Calculated properties

DFT-PBE predicts that vacancy-ordered double perovskite Cs2SnBr6 (space group Fm-3m) has a mean atomic volume of 39 Å3/atom. rev-vdW-DF2 predicts that rhombohedral MoS2 has a mean atomic volume of 18 Å3/atom. In the lab, MoS2 (R3m) shows a volume of 17.61 Å³/atom (diffraction). DFT (r2SCAN) gives Hf2VC3 (space group P21/m) a mean atomic volume of 11 Å3/atom. DFT-PBE gives VCuO4 (vanadium copper oxide) (space group Imma) (+1% uniaxial strain along [001]) a mean atomic volume of 12 Å3/atom. DFT (r2SCAN) predicts that ZrCo2 intermetallic (space group Fd-3m) (+1.5% biaxial strain in the (001) plane) has a mean atomic volume of 14 Å3/atom. Experiment gives unstrained ZrCo2 (Fd-3m) a volume of 13.89 Å³/atom (diffraction). PBE+U gives Rb2LiNiF6 (rubidium lithium nickel fluoride) (space group Fm-3m) a mean atomic volume of 14 Å3/atom. DFT (r2SCAN) predicts that NaCl-type HfC (-1.5% biaxial strain in the (110) plane) has a mean atomic volume of 12 Å3/atom. DFT-PBEsol gives ordered InP0.6As0.4 (space group R3m) a mean atomic volume of 27 Å3/atom. DFT (r2SCAN) gives LiGaSe2 (space group Pna21) a mean atomic volume of 23 Å3/atom. Experimentally, LiGaSe2 (Pna21) has a volume of 22.98 Å³/atom (diffraction). PET-MAD-S 1.6 (machine-learned potential) predicts that MgZn2O3 (space group P3m1) has a mean atomic volume of 12 Å3/atom. PW91 predicts that rock-salt InN (space group Fm-3m) (+1.6% biaxial strain in the (001) plane) has a mean atomic volume of 13 Å3/atom. When unstrained InN (P63mc) is measured, the volume is 15.39 Å³/atom (diffraction). DFT-PBEsol gives Pb3HfNb2O9 (space group Cmmm) (+1.2% biaxial strain in the (001) plane) a mean atomic volume of 14 Å3/atom.